When NbSSe (space group P63mc, #186) is calculated with PBE+D3(BJ), the volume is 20.0 Å³/atom. We ran LDA on P substituting for C (site 1 of 2) in 4H-SiC (space group P63mc) (under -1.6% of biaxial strain in the (0001) plane, 1 in 16) (remark: doubtful: it includes the strain energy of another functional's geometry) and found that its substitution energy is 3.24 eV. When demicheleite-(Cl) (BiSCl) (space group Pnma, #62) is calculated with r2SCAN+D3(BJ), the lattice constant a is 7.808 Å, the lattice constant b is 3.988 Å and the lattice constant c is 9.923 Å. When it is measured, a = 7.751, b = 3.995, c = 9.992 Å (diffraction, on the paper's own axes). When an isolated sheet of GeSb2Te4 (space group R3m, #160) (1 ML) is calculated with LDA (remark: doubtful), the ionization energy is 5.29 eV. We ran PBE on the (010) surface of CuZnS2 (space group Pmc21) (19.5 Å film) and found that its density of states within about 0.2 eV of the Fermi level is 0.708 states/eV per atom. We ran LDA on 2H-AgAlO2 (with +1% equibiaxial strain applied parallel to (0001)) and found that its theoretical widest gap near the Fermi level is 1.599 eV and its theoretical gap between filled and empty levels is 1.599 eV. When unstrained AgAlO2 (orthorhombic β, Pna21) is measured, the band gap is 2.95 eV. When RhPt (space group R-3m, #166) is calculated with BLYP, the theoretical band gap is 0.00 eV. When Rb3NaMg4F12 (space group Im-3m, #229) is calculated with vdW-DF-cx (remark: doubtful), the hole mass (harmonic mean over directions) is 2.671 m_e. When the (110) surface of TiHfCN (space group P4/mmm, #123) (t_film = 8.9 Å) is calculated with PBE, the density of states within about 0.2 eV of the Fermi level is 0.243 states/eV per atom. We ran PBE on the (100) surface of LaIrNiAs2 (space group P4/nmm, #129) (t_film = 6.5 Å) and found that its work function is 3.94 eV. We ran PBEsol on the (001) surface of AlAs (space group Pa-3, #205) (t_film = 3.5 Å) and found that its ionization energy is 5.67 eV. In experiments on AlAs (F-43m), the ionisation energy is 6 eV. When AgBiMo2O8 (space group I-4, #82) is calculated with r2SCAN, the theoretical widest gap near the Fermi level is 2.291 eV and the theoretical gap between filled and empty levels is 2.291 eV. When LiBaPdH3 (space group P63/mmc, #194) is calculated with HSE06@PBE, the theoretical band gap is 2.29 eV. We ran PBE+D3(BJ) on an isolated sheet of Sb2SSeTe (space group R3m, #160) (2-layer stack) and found that its hole mass (harmonic mean over directions) is 0.355 m_e. We ran HSEsol on Pb4SSeTe2 (space group P-1) and found that its theoretical band gap is 0.84 eV. We ran r2SCAN on neutral antisite In on the Ag sublattice (next to 12 Ag) in Ag3In (space group P-3m1, #164) (silver-rich, 36 atoms/cell) and found that its defect formation energy is -0.35 eV. When the (001) surface of C54 TiSi2 (t_film = 8.5 Å) is calculated with PBE (remark: doubtful: it includes the strain energy of another functional's geometry), the surface energy is 1.89 J/m2. When the (110) surface of body-centered cubic Mo (t_film = 4.5 Å) is calculated with spline MEAM (force field), the surface energy is 2.56 J/m2. When Mo (bcc, Im-3m) is measured, the mean surface energy is 2.2 J/m². We ran PBE on GeSi8C3 (space group P3m1, #156) and found that its density of states within about 0.4 eV of the Fermi level is 0.212 states/eV per atom. We ran r2SCAN on the (110) surface of Ag (space group Fm-3m, #225) (t_film = 10.0 Å) and found that its work function is 4.13 eV. Measurements on the (110) surface of Ag (Fm-3m) find a work function of 4.52 eV (single crystal, (110) face, photoelectric). When Cd substituting for In in Sc2InGaO6 (space group R3) (1 in 4) is calculated with PBEsol, the lattice constant a is 5.277 Å, the lattice constant c is 14.22 Å, the mean distance from the doped site to its 6 nearest neighbours is 2.284 Å and the change in volume per atom is 0.429 %. When neutral antisite Cu on the Ni sublattice (next to 2 Au, 1 Cu, 3 Fe and 6 Ni) in Fe2Ni2AuCu (space group Pm, #6) (36-atom supercell, referenced to the pure elements) is calculated with PBE, the defect formation energy is 0.19 eV. When the (11-20) surface of LiNiOS (space group R3m, #160) (t_film = 4.6 Å) is calculated with PBEsol, the mean distance to the nearest neighbour is 1.931 Å, the distance between the film's outermost nuclei is 3.232 Å and the shortest distance between two atoms is 1.823 Å. We ran PBEsol on La3Rh3Sn2Sb (space group Amm2, #38) and found that its volume is 22.2 Å³/atom. When Sn2SeS (space group P4/mmm, #123) is calculated with revPBE, the highest zone-centre vibration of the computed cell is 89.10 cm⁻¹. We ran HSE06 on a neutral S vacancy in a sheet of ZrS2 (36-atom cell) and found that its net spin moment of the cell is 0.000 μB and its largest spin moment on one atom is 0.000 μB. When P incorporated on the O sublattice in beta-TaNO (space group P21/c, #14) (substitution level 1/8) is calculated with SCAN (remark: doubtful: it includes the strain energy of another functional's geometry), the substitution energy is 8.10 eV. We ran PBE on PtPdGeSi (space group Pmc21, #26) and found that its energy of formation is -0.51 eV/atom. We ran r2SCAN on a neutral Nb vacancy in MoNbTe4 (space group P-6m2, #187) (24-atom supercell, referenced to the pure elements) (remark: doubtful: it includes the strain energy of another functional's geometry) and found that its defect formation energy is 2.69 eV. When Sn3PbTe4 (space group Pm-3m) is calculated with r2SCAN+rVV10, the energy of formation is -0.33 eV/atom. When In incorporated on the Sn sublattice in SnPtTe4 (space group P2/m, #10) (substitution level 1/4) is calculated with PBE+D3(BJ), the density of states within about 0.4 eV of the Fermi level is 0.382 states/eV per atom. When the (11-20) surface of Ti2ZrCN2 (space group P3m1, #156) (t_film = 7.7 Å) is calculated with PBEsol, the work function is 3.18 eV.